Calculated properties

Crystal  Space group  Theory  Result  experiment
orthorhombic SiSe2  -  r2SCAN+rVV10  highest Γ-point phonon frequency without LO–TO splitting 505 cm-1; position of the strongest Raman peak between 120 and 400 cm⁻¹ 244 cm-1; absolute Raman efficiency of the dominant line in the 120–400 cm⁻¹ window 1784.8 10⁻⁹ per cm and steradian; differential Raman cross-section per unit volume summed over all non-LO lines between 120 and 400 cm⁻¹ 2196.6 10⁻⁹ per cm and steradian; peak area of the strongest Raman mode in the 120–400 cm⁻¹ region normalized to the area of the entire spectrum 52 %  highest zone-centre phonon = 515 cm⁻¹ (bulk chain structure of edge-sharing tetrahedra, Raman)
MgBr2  Fd-3m  r2SCAN+rVV10  highest Γ-point phonon frequency without LO–TO splitting 315 cm-1; position of the strongest Raman peak between 120 and 400 cm⁻¹ 156 cm-1; absolute Raman efficiency of the dominant line in the 120–400 cm⁻¹ window 164.5 10⁻⁹ per cm and steradian; differential Raman cross-section per unit volume summed over all non-LO lines between 120 and 400 cm⁻¹ 198.9 10⁻⁹ per cm and steradian; peak area of the strongest Raman mode in the 120–400 cm⁻¹ region normalized to the area of the entire spectrum 80 %  -
KVO3  No. 57  r2SCAN  highest Γ-point phonon frequency without LO–TO splitting 1001 cm-1; position of the strongest Raman peak between 700 and 1400 cm⁻¹ 972 cm-1; absolute Raman efficiency of the dominant line in the 700–1400 cm⁻¹ window 291.6 10⁻⁹ per cm and steradian; differential Raman cross-section per unit volume summed over all non-LO lines between 700 and 1400 cm⁻¹ 336.3 10⁻⁹ per cm and steradian; peak area of the strongest Raman mode in the 700–1400 cm⁻¹ region normalized to the area of the entire spectrum 35 %  -
SnCl2F2  No. 64  r2SCAN+rVV10  highest Γ-point phonon frequency without LO–TO splitting 521 cm-1; position of the strongest Raman peak between 120 and 400 cm⁻¹ 361 cm-1; absolute Raman efficiency of the dominant line in the 120–400 cm⁻¹ window 406.5 10⁻⁹ per cm and steradian; differential Raman cross-section per unit volume summed over all non-LO lines between 120 and 400 cm⁻¹ 426.9 10⁻⁹ per cm and steradian; contribution of the strongest Raman mode between 120 and 400 cm⁻¹ to the total peak area above 50 cm⁻¹ (without longitudinal optical modes) 55 %  -